{"formula": "ordered InSe0.5S0.5", "sg": "Pmn2_1, orthorhombic", "case": "(100)-oriented surface, slab thickness = 6.1 Å", "xc": "DFT (PBE)", "electron affinity (EA) [eV]": 4.59}
{"formula": "As2S3", "sg": "P-1", "case": "sheet, 1 layer", "xc": "PBE+D3(BJ)", "electron affinity (EA) [eV]": 3.47}
{"formula": "AlGaNP", "sg": "R3m, rhombohedral", "case": "(11-20)-oriented surface, slab thickness = 8.6 Å", "xc": "DFT (r2SCAN)", "electron affinity (EA) [eV]": 4.37}
{"formula": "GeBi2SeTe3", "sg": "R3m, rhombohedral", "case": "two-dimensional crystal, 2 ML", "xc": "LAK", "remark": "doubtful", "electron affinity (EA) [eV]": 4.09}
{"formula": "GaAl2P2As", "sg": "P3m1, trigonal", "case": "(11-20)-oriented surface, slab thickness = 5.9 Å", "xc": "DFT-LDA", "electron affinity (EA) [eV]": 5.33}
{"formula": "InAuSeTe", "sg": "R3m, rhombohedral", "case": "(11-20)-oriented surface, slab thickness = 6.8 Å", "xc": "DFT (PBE)", "electron affinity (EA) [eV]": 4.59}
{"formula": "Sb2Se2Te", "sg": "R3m, rhombohedral", "case": "two-dimensional crystal, 3 ML", "xc": "DFT-LDA", "remark": "doubtful", "electron affinity (EA) [eV]": 4.56}
{"formula": "zincblende magnesium selenide", "case": "(110)-oriented surface, slab thickness = 10.5 Å", "xc": "DFT (r2SCAN)", "electron affinity (EA) [eV]": 3.07}
{"formula": "ordered Mg0.5Zn0.5O", "sg": "C2/m, monoclinic", "case": "(100)-oriented surface, slab thickness = 6.4 Å", "xc": "AM05", "electron affinity (EA) [eV]": 2.68}
{"formula": "orthorhombic tridymite (silicon dioxide)", "sg": "C222_1, orthorhombic", "case": "(110)-oriented surface, slab thickness = 13.2 Å", "xc": "HSE06@PBE", "electron affinity (EA) [eV]": 4.36, "lab value": "SiO2 (phase not stated): electron affinity = 0.9 eV"}
{"formula": "Al2GaP3", "sg": "Imm2, orthorhombic", "case": "(010)-oriented surface, slab thickness = 5.8 Å", "xc": "PBE+D3(BJ)", "electron affinity (EA) [eV]": 4.99}
{"formula": "Zn2MgS3", "case": "(010)-oriented slab, ~12 Å thick ({110} of the parent cubic lattice), outermost S replaced by Se", "xc": "PBE+D3(BJ)", "electron affinity (EA) [eV]": 3.30}
{"formula": "TiGeO4", "sg": "Cmmm, orthorhombic", "case": "(010)-oriented surface, slab thickness = 9.6 Å", "xc": "hybrid DFT (HSE06)", "electron affinity (EA) [eV]": 6.22}
{"formula": "NaCl-type magnesium telluride", "case": "(001)-oriented surface, slab thickness = 17.9 Å", "xc": "DFT-LDA", "electron affinity (EA) [eV]": 4.64}
{"formula": "zinc-blende InP", "sg": "F-43m", "case": "(110) surface, 16.6 Å film", "xc": "DFT-LDA", "electron affinity (EA) [eV]": 4.37, "lab value": "electron affinity = 4.4 eV ((110) face, derived from the photoelectric threshold)"}
{"formula": "Al2GaSb3", "sg": "P3m1, trigonal", "case": "(11-20)-oriented surface, slab thickness = 4.3 Å", "xc": "hybrid DFT (HSE06)", "electron affinity (EA) [eV]": 3.53}